Formula & Symmetry & System & Method & Remark & Result & observed \\
\hline
orthorhombic In2O3 & Pbcn & +1.5% biaxial strain in the (001) plane & r2SCAN & doubtful & m_h* (harmonic average over directions) 2.813 mₑ & - \\
MgAl2ZrO6 & P4/mmm & - & SCAN & - & elastic constant C33 396.9 GPa; elastic constant C44 94.00 GPa; Hill-averaged Poisson ratio 0.264; polycrystalline longitudinal sound velocity 9.098 km/s; v_t (polycrystal) 5.151 km/s; Debye temperature from elastic wave velocities 806.9 K & - \\
TaSi2C3 & Cm & - & PET-OMat-S (machine-learned potential) & - & volume per atom 12.6 Å^3/atom & - \\
monoclinic ZrTa2W2Cr & C2/m & - & PET-OMat-S (machine-learned potential) & - & formation energy from the elements 0.16 eV per atom & - \\
Sc3TaO7 & C2221 & - & PBEsol & - & longest Sc bond length in the first coordination shell 2.360 Å & - \\
tetragonal perovskite KNbO3 & - & - & PBEsol & - & formation energy from the elements -2.64 eV per atom & KNbO3 (orthorhombic perovskite, Amm2): formation enthalpy -1336 kJ/mol (powder, 298 K, oxide melt solution calorimetry with thermochemical cycle) \\
rhombohedral Li4PCl & R-3m & -1.5% biaxial strain in the (0001) plane & PET-OMat-S (machine-learned potential) & - & ΔE vs. the undeformed cell 2.135 meV/atom; ⟨σ_∥⟩ (tension positive) -1.283 GPa & - \\
tetragonal CdPbO2 & P4mm & - & HSE06 & - & computed band gap 2.48 eV & - \\
GeSe & - & sheet & HSE03 & - & computed band gap 1.21 eV & - \\
monoclinic La7Co4C9 & C2/m & - & PBE & - & lattice constant a 11.72 Å; lattice parameter b 5.409 Å; cell parameter along the c axis 11.50 Å; β (conventional cell) 112.1 degrees & - \\
PX-phase PbTiO3 & - & -2% uniaxial strain along [001] & PBE & - & m_e* 1.18 mₑ & - \\
trigonal Ta6CN2 & P312 & +1.6% biaxial strain in the (10-10) plane, other dimensions held & PBE & - & electronic DOS in a window of about ±0.2 eV centered on the Fermi energy 0.320 states/eV per atom; ΔE vs. the undeformed cell 13.78 meV/atom; ⟨σ_∥⟩ (tension positive) 9.821 GPa & - \\
orthorhombic MnTiO4 & Cmmm & +2.4% biaxial strain in the (100) plane, other dimensions held & LDA & - & highest spin moment of any atom 2.514 Bohr magnetons; ΔE vs. the undeformed cell 20.70 meV/atom; ⟨σ_∥⟩ (tension positive) 14.28 GPa & - \\
cubic Pt3Al & Pm-3m & - & r2SCAN & - & lattice constant a 3.891 Å; calculated density 17.26 g/cm^3; mean nearest-neighbour distance 2.751 Å; distance from aluminum to the closest atom in its first coordination shell 2.751 Å; longest Al bond length in the first coordination shell 2.751 Å & a = 3.876 Å (Cu3Au type); Pt3Al (phase not stated): density 17.453 g/cm³ (X-ray) \\
antiperovskite ZnCNi3 & - & - & PBE & - & computed band gap 0.00 eV & - \\
TeO2 & P43212 & +1.6% biaxial strain in the (001) plane & HSE06@PBE & - & computed minimum direct band gap 3.902 eV & unstrained TeO2 (alpha-TeO2 (paratellurite), P41212): smallest direct gap 3.79 eV (powder, diffuse reflectance spectroscopy) \\
WHfSi2O8 & Imm2 & -1% biaxial strain in the (001) plane & PET-OMat-S (machine-learned potential) & - & ΔE vs. the undeformed cell 2.656 meV/atom; ⟨σ_∥⟩ (tension positive) -4.196 GPa & - \\
A-type Lu2O3 & P-3m1 & +0.75% biaxial strain in the (0001) plane & PBEsol & without LO-TO splitting & maximum zone-center phonon frequency (no LO-TO splitting) 522 cm^-1 & unstrained Lu2O3 (Ia-3): highest zone-centre phonon 612 cm⁻¹ (Raman) \\
monoclinic GeSi2O6 & C2 & +1.5% biaxial strain in the (100) plane & PBE & doubtful & m_h* (harmonic average over directions) 3.729 mₑ & - \\
orthorhombic SiO2 & Imma & +1.6% biaxial strain in the (100) plane & non-SCC DFTB (tight binding) & without LO-TO splitting & maximum zone-center phonon frequency (no LO-TO splitting) 1219 cm^-1 & unstrained SiO2 (P42/mnm): highest zone-centre phonon 966.2 cm⁻¹ (Raman) \\
sidorenkite (Na3MnCPO7) & - & -2% uniaxial strain along [001] & PBEsol & doubtful & m_h* (harmonic average over directions) 1.969 mₑ & - \\
thiospinel NiCo2S4 & - & +0.8% uniaxial strain along [110] & PBEsol & - & calculated density 5.198 g/cm^3; mean nearest-neighbour distance 2.160 Å; distance from sulfur to the closest atom in its first coordination shell 2.136 Å; longest S bond length in the first coordination shell 2.221 Å; avg. transverse strain ε_T -0.268 % & - \\
AlIn3Sb2Bi2 & Fmm2 & +1% uniaxial strain along [010] & PBEsol & - & computed band gap 0.00 eV & - \\
cubic BaCl2 & Fm-3m & - & PBE0@PBE & - & computed band gap 7.49 eV & - \\
monoclinic HfSSe & Pm & -0.5% biaxial strain in the (001) plane & PBE+D3(BJ) & - & ΔE vs. the undeformed cell 0.613 meV/atom; ⟨σ_∥⟩ (tension positive) -0.787 GPa & - \\
Na2CuCl3 & P-3m1 & - & PET-OMAD-S (machine-learned potential) & - & elastic constant C11 25.17 GPa; elastic constant C12 62.38 GPa; elastic constant C13 25.17 GPa; elastic constant C33 58.52 GPa; elastic constant C44 4.48 GPa & - \\
MnFePt6 & P4/mmm & - & PBEsol & - & electronic DOS in a window of about ±0.2 eV centered on the Fermi energy 0.843 states/eV per atom; spin polarization near the Fermi level -0.02 %; highest spin moment of any atom 3.626 Bohr magnetons & - \\
tetragonal ScInN2 & P4/mmm & - & PBE & doubtful & m_h* (harmonic average over directions) 0.518 mₑ & - \\
tetragonal BiCuSeO & P4/nmm & at 2.5 GPa & PET-OMat-S (machine-learned potential) & - & lowest q = 0 optical phonon frequency ν_opt (minus sign if imaginary) 53.92 cm^-1 & - \\
Zr2AlN MAX phase & - & -1% biaxial strain in the (0001) plane & PBE & - & lattice constant a 3.221 Å; cell parameter along the c axis 14.52 Å; calculated density 5.687 g/cm^3; mean nearest-neighbour distance 2.444 Å; distance from nitrogen to the closest atom in its first coordination shell 2.261 Å; longest N bond length in the first coordination shell 2.261 Å & - \\
rhombohedral Ni3Fe & R-3m & at 6 GPa & WC & - & electronic DOS in a window of about ±0.2 eV centered on the Fermi energy 1.147 states/eV per atom; mean Fermi velocity ⟨v_F⟩ 2.809 10⁵ m/s; spin polarization near the Fermi level -65.51 %; highest spin moment of any atom 2.421 Bohr magnetons & Ni3Fe (Cu3Au type, Pm-3m) at ambient pressure: ordered moment 2.99 μB (for Fe, ordered state) \\
rhombohedral SrAl2TiO6 & R32 & - & r2SCAN & - & m_h* (harmonic average over directions) 1.338 mₑ & - \\